Computed values

HSE06 predicts that In4Al2AsPSb4 (space group C2) has a density ρ of 5.078 g/cm³, a mean NN distance of 2.638 angstrom, a lattice parameter a of 6.222 angstrom, a lattice parameter b of 18.69 angstrom, a c of 6.222 angstrom and a lattice angle β of the conventional cell of 90.49 °.
r²SCAN+rVV10 gives Sn2Bi2Te5 (space group P-3m1) a density ρ of 7.104 g/cm³, a mean NN distance of 3.108 angstrom, a lattice parameter a of 4.427 angstrom, a c of 17.81 angstrom and a mean Bi-site bond distance (CN = 6) of 3.169 angstrom. In experiments on it, a = 4.415, c = 17.635 Å (powder X-ray diffraction).